Computed values

* barium aluminum indium oxide Ba6AlIn3O12 in #38: r²SCAN hole eff. mass (directional harmonic avg.) 0.927 m₀
* ScSbSeTe2 in #12: r2SCAN+D3(BJ) mean atomic volume 30.0 Å³ per atom
* lanthanum chromium oxide La2CrO6 in #15, (0 0 1) face, film 16.0 angstroms in thickness: HISS+SOC calculated energy gap 3.74 eV [experiment: bulk La2CrO6 (C2/c): band gap 2.39 eV (powder, diffuse reflectance absorption edge)]
* Cs4BaCaCl4IBr3 in #38: GGA-PBEsol mean atomic volume 40.9 Å³ per atom
* TiCoAl in I4mm: HSE (remark: doubtful: it includes the strain energy of another functional's geometry) formation enthalpy -0.28 eV per atom
* zirconium titanium tungsten silicide Zr3TiWSi3 in #188, point defect Nb_Ti, 1-in-4 replacement: r²SCAN lattice constant a 7.763 angstrom, c lattice constant 5.287 angstrom, average distance from the dopant site to its 8 nearest neighbors 2.711 angstrom, relative change in volume per atom 0.284 %
* hafnium cobalt silicide Hf2CoSi2 in #12, point defect Ge_Si (next to 3 Co, 5 Hf and 1 Si), 1-in-12 replacement: r2SCAN+SOC DOS within ~0.4 eV of EF 0.562 states/eV per atom
* tetragonal YC2 in #139: PBEsol+SOC DOS within ~0.4 eV of EF 0.260 states/eV per atom
* CsTaP2O8 in #12: DD-RSH-CAM calculated largest energy gap near the Fermi level 7.679 eV, calculated HOMO-LUMO energy gap ΔEHL 7.679 eV
* delafossite AgInO2 in R-3m, Re substituting for Ag, 1 in 7: r2SCAN+rVV10 (remark: doubtful: differences from other cells or methods may come from unequal k-meshes, smearings or other settings) maximum spin magnetic moment on a single atom 2.268 Bohr magnetons
* intermetallic Ba2Pt4InSn in #164, neutral point defect Sn_Pt (next to 3 Pt and 3 Sn), 32-atom cell, chemical potentials of the pure elements: HSE (remark: doubtful: it includes the strain energy of another functional's geometry) formation energy E_f 0.85 eV
* In2Al2N3Sb in #6, point defect C_N (site 3 of 6), 1-in-12 replacement: r²SCAN lattice constant a 6.390 angstrom, b 3.481 angstrom, c lattice constant 11.97 angstrom, average distance from the dopant site to its 2 nearest neighbors 1.946 angstrom, relative change in volume per atom 0.037 %
* strontium gold oxide SrAuO2 in #12, point defect N_O (4-fold site), 1-in-12 replacement: r²SCAN total spin magnetic moment of the cell 1 Bohr magnetons, maximum spin magnetic moment on a single atom 0.602 Bohr magnetons
* intermetallic MnPd4(0 0 1) surface in #87, film 7.8 angstroms in thickness: HSE (remark: not the ground state) E_vac − EF 4.70 eV
* γ-Si3N4 in Fd-3m, Pd substituting for Si (6-fold site), 4.17% Pd: HSE lattice constant a 7.743 angstrom, average distance from the dopant site to its 6 nearest neighbors 1.996 angstrom, relative change in volume per atom 1.260 %
* indium telluride In2Te3 in #109: HSE calculated largest energy gap near the Fermi level 2.045 eV, calculated HOMO-LUMO energy gap ΔEHL 2.045 eV [experiment: In2Te3 (defect zincblende, F-43m): band gap 1.12 eV]